{"formula": "In2AlN3 (indium aluminum nitride)", "sg": "No. 146", "case": "substitutional C on the N site (CN) (site 2 of 4), 1-in-24 replacement", "xc": "hybrid DFT (HSE06)", "remark": "doubtful", "calculated largest energy gap near the Fermi level [eV]": 0.621}
{"formula": "Mg2HgZnS4 (magnesium mercury zinc sulfide)", "sg": "No. 156", "case": "neutral F interstitial (F(i)), supercell size: 32 atoms", "xc": "hybrid DFT (HSE06)", "remark": "doubtful", "total spin moment per cell [μB]": 0.000, "maximum atom-resolved spin moment [μB]": 0.000}
{"formula": "Li2HgHF6", "sg": "No. 12", "xc": "DFT (r2SCAN)", "a [Å]": 5.583, "lattice parameter b [Å]": 8.557, "unit-cell parameter c [Å]": 4.503, "mass density [g/cc]": 5.116, "average nearest-neighbour interatomic distance [Å]": 1.736, "angle β between the conventional lattice vectors a and c [degrees]": 96.10}
{"formula": "SbSeCl", "sg": "No. 166", "xc": "HSE06+D3", "atomic volume [Å^3/atom]": 28.8}
{"formula": "Nb2Mn3Si (niobium manganese silicide)", "sg": "No. 194", "xc": "DFT (r2SCAN)", "mass density [g/cc]": 7.751, "average nearest-neighbour interatomic distance [Å]": 2.542, "a [Å]": 4.872, "unit-cell parameter c [Å]": 7.895, "mean bond length at the Si site for 6-fold coordination [Å]": 2.441}
{"formula": "AuAg2SiSe4", "sg": "No. 121", "xc": "BEEF-vdW", "mean density of states in a window of roughly ±0.2 eV centred on E_F [states/eV per atom]": 0.670}
{"formula": "Sr-Ag compound Sr2Ag", "sg": "No. 62", "xc": "HISS", "mean density of states in a window of roughly ±0.4 eV centred on E_F [states/eV per atom]": 0.661}
{"formula": "Cs2NaVF6 (cesium sodium vanadium fluoride)", "sg": "No. 166", "case": "neutral vacant Cs site (Va(Cs)) (site 1 of 2), supercell size: 40 atoms", "xc": "DFT (PBEsol)", "total spin moment per cell [μB]": 7, "maximum atom-resolved spin moment [μB]": 1.519}
{"formula": "Fe2CoPt", "sg": "I-4m2", "case": "(100) surface, 3.6 Å film", "xc": "HISS", "remark": "doubtful: the cells may be in different spin or electronic states, so their differences needn't come from the stated change", "mean density of states in a window of roughly ±0.2 eV centred on E_F [states/eV per atom]": 0.219, "electron spin polarization in an energy window around E_F [%]": 5.49, "maximum atom-resolved spin moment [μB]": 3.459}
{"formula": "Ge5Si5C2", "sg": "P3m1", "xc": "ωB97X", "remark": "doubtful", "calculated largest energy gap near the Fermi level [eV]": 1.682, "calculated gap between the highest occupied and lowest unoccupied levels [eV]": 1.682}
{"formula": "Ca-Ag-In compound CaAg2In", "sg": "No. 194", "case": "(10-10) face, 4.1-Å-thick slab", "xc": "hybrid DFT (HSE06)", "remark": "doubtful", "workfunction [eV]": 3.22}
{"formula": "Li2SiO3 (lithium metasilicate)", "sg": "No. 36", "case": "(110) face, 9.3-Å-thick slab", "xc": "HSE06@PBE", "calculated electronic band gap [eV]": 5.82}
{"formula": "AcLaS4", "sg": "Cm", "case": "(010) surface, 7.7 Å film", "xc": "v2-sregTM", "E_vac − E_CBM [eV]": 2.77}
{"formula": "CaAgAs (calcium silver arsenide)", "sg": "No. 189", "xc": "DFT (LDA)", "atomic volume [Å^3/atom]": 20.0, "measured": "volume = 21.32 Å³/atom (diffraction)"}
{"formula": "PbCdSe2 (lead cadmium selenide)", "sg": "No. 186", "case": "(10-10) face, 3.7-Å-thick slab", "xc": "rev-vdW-DF2", "E_vac − E_CBM [eV]": 4.08}
{"formula": "Ti2W2Co3PtSi8", "sg": "No. 12", "xc": "PET-OMat-S (machine-learned potential)", "highest Γ-point phonon frequency of the simulation cell [cm^-1]": 433.2}